Simulation summary

formula, symmetry, case, theory, remark, result, measured
Ti2AlC MAX phase, -, -2% axial strain in the [0001] direction, GGA-PBEsol, -, average DOS within approximately ±0.2 eV of the Fermi level 0.325 states/eV per atom; E(ε) − E(0) 4.593 meV/atom; uniaxial stress σ (positive in tension) -5.477 GPa, -
tetragonal Ti2CrIr2CuGa2, #115, -, r2SCAN meta-GGA, -, magnetic moment 0.22 μ_B/atom, -
cubic Fe3Ga, #223, -, DFT-LDA, -, magnetic moment 1.60 μ_B/atom, -
trigonal In2AlAs2Sb, #164, in the unit cell of In2AlP2Sb, HSE06 hybrid DFT, -, average DOS within approximately ±0.2 eV of the Fermi level 0.337 states/eV per atom, -
hexagonal Mg2ZnBN3, #194, -, TM, -, theoretical lowest direct bandgap 0.863 eV, -
ilmenite-type MnGeO3, -, "ε_biax = -1.5% in the (0001) plane, all other strains zero", PBEsol+U, -, largest atomic spin magnetic moment 4.598 μ_B, "unstrained MnGeO3 (R-3): ordered moment 4.6 μB (for Mn, 4.2 K, time-of-flight neutron powder diffraction)"
monoclinic NaSnPO5, #15, -, HSE06 hybrid DFT, -, ρ 4.342 g/cm3; average nearest-neighbour interatomic distance 1.718 Å; a 6.836 Å; lattice parameter b 8.702 Å; length of lattice vector c 7.170 Å; β (conventional cell) 115.0 degrees, -
As8Te3, R-3m, at 0.5 GPa, DFT-LDA, "doubtful: the k-mesh, or the interpolation on it, may be too coarse", average DOS within approximately ±0.4 eV of the Fermi level 0.182 states/eV per atom, -
TaIr2Co, Amm2, -, HSE06 hybrid DFT, -, mean atomic volume 13.8 Å^3/atom, -
trigonal Ge3SSe3Te2, #156, -2.4% biaxial strain parallel to (0001), HSE06+D3(BJ), -, average DOS within approximately ±0.2 eV of the Fermi level 0.389 states/eV per atom, -
trigonal HgHfN2, #156, -, r2SCAN+D3(BJ)-ATM, -, enthalpy of formation -0.68 eV per atom, -
tetragonal MoPt7, #139, -, GFN1-xTB (tight binding), without LO-TO splitting, top zone-centre optical mode 140 cm⁻¹, -
tetragonal ordered CoGa0.2Al0.8, #123, -, PET-OMat-S (machine-learned potential), -, enthalpy of formation -0.54 eV per atom, -
U2Cu4P5, I4/mmm, -, PET-OMat-S (machine-learned potential), -, elastic stiffness coefficient c44 73.78 GPa; ν_H 0.281; longitudinal wave speed c_L in a polycrystal 4.924 km s⁻¹; polycrystalline transverse sound velocity 2.717 km s⁻¹; elastic-constant Debye temperature T_D 360.3 K, -
hexagonal Cd3PtGa3Ge2, #189, in the unit cell of Mg3PtGa3Ge2, GGA-PBEsol, -, theoretical band-gap energy 0.00 eV, -
ScGeBiTe4, -, "two-dimensional crystal, +1% in-plane biaxial strain", GGA-PBEsol, -, directionally averaged hole effective mass (harmonic mean) 0.467 m_e; E(ε) − E(0) 1.316 meV/atom; average in-plane stress (tensile positive) 1.032 N/m, -
rhombohedral Sc3GaAl3N7, #160, -, WC, -, directionally averaged hole effective mass (harmonic mean) 0.627 m_e, -
cubic perovskite SrNbO3, #221, pressurized to 10 GPa, MS0, -, average DOS within approximately ±0.2 eV of the Fermi level 0.223 states/eV per atom, -
hexagonal MgTa2B6, #191, -, GGA-PBEsol, without LO-TO splitting, top zone-centre optical mode 891 cm⁻¹, -
AuSi4Sb2, C2/m, +1% biaxial strain in the (001) plane, HISS, -, theoretical band-gap energy 0.00 eV, -
cubic SrPtGe, #198, -, WC, -, average DOS within approximately ±0.4 eV of the Fermi level 0.280 states/eV per atom, -
monoclinic ordered MoSe1.5Te0.5, #8, -, r2SCAN meta-GGA, doubtful: it includes the strain energy of another functional's geometry, enthalpy of formation -0.54 eV per atom, -
tetragonal Co2Rh3Al3, #123, -, HSE06 hybrid DFT, -, mean atomic volume 13.1 Å^3/atom, -
trigonal Pb2MnO3, #164, in the unit cell of Ba2MnO3, HSE06 hybrid DFT, -, largest atomic spin magnetic moment 4.616 μ_B, -
LaScPtNiZn4, Amm2, -, vdW-DF-C09, -, average DOS within approximately ±0.2 eV of the Fermi level 0.491 states/eV per atom, -
trigonal RuCoNiAl3, #164, "ordered, space group P-3m1, 0% unlike pairs", r2SCAN meta-GGA, -, ρ 6.851 g/cm3; average nearest-neighbour interatomic distance 2.452 Å; a 4.092 Å; length of lattice vector c 10.01 Å, -
trigonal Pb4Si7C, #156, -, vdW-DF, -, average DOS within approximately ±0.4 eV of the Fermi level 0.193 states/eV per atom, -
tetragonal TaMnPtRh, #119, -, DFT-LDA, -, average DOS within approximately ±0.4 eV of the Fermi level 0.774 states/eV per atom; largest atomic spin magnetic moment 2.355 μ_B, -
orthorhombic Ti2Tl3, #43, under +1.2% shear between [001] and [010], SevenNet-l3i5 (machine-learned potential), -, E(ε) − E(0) 0.152 meV/atom; τ 0.180 GPa, -
triclinic C16H12O2S9, #2, -, DD-PBE0, -, theoretical band-gap energy 2.70 eV, -
rhombohedral HfTa3Nb3C7, #160, -, SevenNet-0 (machine-learned potential), -, modulus of rigidity (Hill average) 134.1 GPa; Hill-averaged Young's modulus 349.5 GPa; elastic stiffness coefficient c11 461.3 GPa; elastic stiffness coefficient c12 190.4 GPa; elastic stiffness coefficient c13 231.8 GPa; elastic stiffness coefficient c33 426.3 GPa, -
thortveitite-type Sc2Si2O7, -, pressurized to 2.5 GPa, HLE17, doubtful, directionally averaged hole effective mass (harmonic mean) 3.830 m_e, -